Simulation summary

wurtzite GaP (P63mc), +3% biaxial strain in the (11-20) plane
functional: PET-MAD-S 1.6 (machine-learned potential)
mean atomic volume: 21.2 Å³ per atom
lab value: unstrained GaP (F-43m): volume 20.24 Å³/atom (diffraction)

Zr$_2$HfPb$_3$Se$_9$ (P3m1), at a pressure of 1 GPa
functional: DFT-PBEsol
theoretical electronic band gap: 0.00 eV

Al$_3$GaEu$_2$ (R$\bar{3}$m), ε$_{biax}$ = -2.25% in the (0001) plane, all other strains zero
functional: DFT-PBEsol
maximum site-projected spin moment: 6.518 μ_B
E$_{strain}$: 11.45 meV atom⁻¹
avg. in-plane stress (+ = tension): -3.982 GPa

TeO2 (P43212)
functional: SCAN
theoretical minimum direct band gap: 3.250 eV
lab value: smallest direct gap 3.79 eV (alpha-TeO2 (paratellurite), powder, diffuse reflectance spectroscopy)

GaIn$_3$TeSe$_3$ (P3m1), biaxial ε$_∥$ = +2.4%, (0001) plane
functional: PET-OMat-S+D3(BJ) (machine-learned potential)
mean atomic volume: 30.6 Å³ per atom

Ti4VCN4 (R3m), -1% uniaxial strain along [0001]
functional: MACE-MPA-0 (machine-learned potential)
E$_{strain}$: 1.044 meV atom⁻¹
axial stress under uniaxial loading (tensile positive): -3.514 GPa

Pt$_2$PbS$_2$Te (P$\bar{4}$m2)
functional: DFT-PBE
formation enthalpy: -0.26 eV per atom

Hg$_2$SSe (P3m1), biaxial ε$_∥$ = -3.6%, (0001) plane
functional: LAK
E$_{strain}$: 19.13 meV atom⁻¹
avg. in-plane stress (+ = tension): -2.842 GPa

Mo$_3$Nb$_3$Ti$_2$ (Pmm2), biaxial ε$_∥$ = -1.2%, (010) plane
functional: DFT (r2SCAN)
mean atomic volume: 16.5 Å³ per atom

Ga3PAs2 (Imm2), -2.25% uniaxial strain along [001]
functional: HSE06@PBE
theoretical minimum direct band gap: 1.322 eV

VZrSe$_2$Te$_2$, 2D sheet, biaxial strain ε$_∥$ = +0.8%
functional: DFT-PBEsol
remark: doubtful
work function: 4.90 eV

CuMg$_7$O$_8$ (P2/m)
functional: DFT (LDA)
maximum site-projected spin moment: 0.594 μ_B

RuZrCa$_2$O$_6$ (Fm$\bar{3}$m)
functional: SevenNet-0 (machine-learned potential)
remark: without LO-TO splitting
highest phonon wavenumber at q = 0 (without LO–TO splitting): 847 cm⁻¹

FeBrCl, 2D sheet
functional: PBE+U
total magnetic moment per atom: 1.33 Bohr magnetons per atom

Ti$_3$HfSe$_8$ (P$\bar{4}$3m)
functional: GFN1-xTB (tight binding)
theoretical electronic band gap: 0.00 eV

2H-tungsten(IV) selenide, biaxial ε$_∥$ = +0.5%, (0001) plane
functional: PBE+D3(BJ)
lattice parameter a: 3.297 Å
lattice constant c: 12.77 Å
crystallographic density D$_x$: 9.445 g cm⁻³
mean nearest-neighbour distance: 2.539 Å
distance from selenium to the closest atom in its first coordination shell: 2.539 Å
maximum first-shell Se–neighbour separation r$_{max}$: 2.539 Å
lab value: unstrained WSe2 (P63/mmc): a = 3.277, c = 12.947 Å (X-ray diffraction); unstrained WSe2 (hexagonal, P63/mmc): density 9 g/cm³

AuCaAs (P6$_3$/mmc)
functional: DFT-PBEsol
lowest zone-centre optic mode frequency (negative when imaginary): -34.87 cm⁻¹

Sn$_2$HfS$_6$ (C2/m), at a pressure of 4.5 GPa
functional: PET-OMat-S+D3(BJ) (machine-learned potential)
mean atomic volume: 20.2 Å³ per atom

Sc3Mn2FeO9 (P-1)
functional: PBE+U
maximum site-projected spin moment: 4.290 μ_B

Au4C3 (R-3m)
functional: PET-MAD-S 1.6 (machine-learned potential)
remark: doubtful: it relaxed to a cell whose proportions differ from the given one's by over 8%; without LO-TO splitting
highest phonon wavenumber at q = 0 (without LO–TO splitting): 493 cm⁻¹

Hf2ZrRuN4 (Pmmm), +0.8% biaxial strain in the (001) plane
functional: revTPSS
DOS near E$_F$ (about ±0.2 eV): 0.337 states/eV per atom

Rh$_2$CrVB$_2$ (P$\bar{6}$2m)
functional: DFT-PBE
formation enthalpy: -0.42 eV per atom

TaSnSe4 (P2/m)
functional: DFT-PBE
DOS near E$_F$ (about ±0.2 eV): 0.415 states/eV per atom

RuWO5 (Amm2)
functional: CHGNet 0.3.0 (machine-learned potential)
incompressibility: 170 GPa